DFT results

Crystal & Space group & Case & Theory & Remark & Result & experiment \\
\hline
La$_3$Co$_2$Sn$_7$ & Cmmm, orthorhombic & - & DFT (r2SCAN) & - & shear modulus G 40 GPa; Young's modulus of elasticity 102 GPa & - \\
Mn4Al11 & P-1 & (01-1) surface & DFT (r2SCAN) & - & surface energy 1.51 J m⁻² & - \\
BaIn2P2 & P21/m & - & DFT (r2SCAN) & - & ε$_∞$ (r2SCAN) 10.84 & - \\
V$_3$MoO$_6$ & R32, rhombohedral & - & DFT (r2SCAN) & - & volumetric mass density 5.59 g cm⁻³; energy relative to the most stable decomposition products 34 meV atom⁻¹; E$_{coh}$ 6.10 eV per atom & - \\
chalcopyrite zinc silicon arsenide & - & (101) surface plane & r²SCAN+rVV10 & - & surface energy 0.99 J m⁻² & - \\
CeMnH$_4$ & Cmcm, orthorhombic & - & DFT (r2SCAN) & the magnetic order is undecided & site magnetic moment (max.) 0.92 μB; net magnetization 0.00 T & - \\
SrAg$_9$Al$_2$ & I4$_1$/amd, tetragonal & (211) surface plane & DFT (r2SCAN) & - & surface energy 0.95 J m⁻² & - \\
ilmenite sodium antimonate & R$\bar{3}$, rhombohedral & ion: Na, by: vacancy, directions: 1 & a search for hops corrected in HSE06 (with a learned potential, which alone relaxed some or all structures) & - & HSE06 hybrid-functional diffusion barrier of sodium vacancies along the easiest route 0.37 eV & - \\
Ca(H$_2$PO$_4$)$_2$·H$_2$O & P$\bar{1}$, triclinic & - & GW (G0W0@r²SCAN) & - & calculated electronic band gap 9.38 eV & - \\
Sr12Zn2Co6O25 & C2/m & - & a learned potential, at 300 K with vibrations, on a structure that the potential relaxed and DFT didn't & - & V(300 K) from an ML potential including phonons 13.28 Å³/atom & - \\
Sc$_2$In$_4$O$_9$ & P$\bar{3}$c1, trigonal & - & GW (G0W0@r²SCAN) & - & calculated electronic band gap 4.36 eV & - \\
Li2WO4-IV & C2/c & - & DFT (r2SCAN) & - & average volume per atom 10.3 Å³/atom & volume 10.36 Å³/atom (diffraction) \\